Calculated properties

| Compound | Symmetry | System | Functional | Volume per atom [Å^3/atom] | expt. |
|---|---|---|---|---|---|
| Cd2ZnSSe2 | Cm | - | DFT-PBE | 26.3 | - |
| CsMoIn₂F₆ | Fm-3m, No. 225 | - | DFT-r2SCAN | 21.8 | - |
| CuIn2Al3O8 | Cm | +0.8% biaxial strain in the (001) plane | DFT-PBE | 11.5 | - |
| LuTiO₃Cl | C2/m, No. 12 | -1.6% biaxial strain in the (010) plane | PET-MAD-S 1.6 (machine-learned potential) | 14.2 | - |
| Cd2SeTe | R-3m | +1.2% biaxial strain in the (0001) plane | PET-MAD-S 1.6 (machine-learned potential) | 25.9 | - |
| face-centered cubic rhodium metal | - | - | DFT-PBE | 14.2 | volume = 13.75 Å³/atom (diffraction) |
| cesium sodium lanthanum chloride | I4/mmm, No. 139 | - | PET-OMAD-S+D3(BJ) (machine-learned potential) | 31.3 | - |
| VSnSe₄ | P3m1, No. 156 | at 1.5 GPa | PBE+D3(BJ) | 21.8 | - |
| 1T-tantalum diselenide | - | at 2 GPa | PBE+D3(BJ) | 20.2 | TaSe2 (P63/mmc) at ambient pressure: volume = 21.75 Å³/atom (diffraction) |
| MoRu | P-6m2, No. 187 | -1.2% biaxial strain in the (0001) plane | PET-OMAD-S (machine-learned potential) | 14.1 | - |
| Al₂AsSb | F-43m, No. 216 | -1% biaxial strain in the (001) plane | DFT-PBEsol | 25.8 | - |
| TaNb₂WB₄ | R3m, No. 160 | - | PET-OMAD-S (machine-learned potential) | 11.7 | - |
| SnZnO2 | P3m1 | - | DFT-PBEsol | 15.1 | - |
| Nb₂Se₅ | I4/mmm, No. 139 | - | SevenNet-0 (machine-learned potential) | 40.9 | - |
| Ba2TiSnO6 | P4/mmm | at 5 GPa | rigid-ion Morse (force field) | 13.0 | - |
| rock-salt LaSb | Fm-3m | +1% biaxial strain in the (001) plane | DFT-PBE | 35.7 | unstrained LaSb (Fm-3m): volume = 33.93 Å³/atom (diffraction) |
| Sr₂ZrNbO₆ | I4/m, No. 87 | -2.4% biaxial strain in the (100) plane | DFT-PBE | 13.4 | - |
| potassium phosphide | P6₃/mmc, No. 194 | - | PET-OMAD-S (machine-learned potential) | 34.1 | - |
| Ge₂Ga₂Se₅ | P-3m1, No. 164 | at 2 GPa | rev-vdW-DF2 | 21.3 | - |
| GeZrO₃ | Pm-3m, No. 221 | - | vdW-DF-cx | 13.8 | - |
| KAgIn₂Te₄ | I-4, No. 82 | - | DFT-PBE | 39.9 | - |
| TaNbSb₂ | Imm2, No. 44 | +0.8% biaxial strain in the (100) plane | PET-OMAD-S (machine-learned potential) | 20.9 | - |
| Ba₃ZrTi₂O₉ | P4mm, No. 99 | - | PET-OMAD-S (machine-learned potential) | 13.3 | - |
| CsLaTi2Te6 | P-6m2 | - | DFT-PBEsol | 29.5 | - |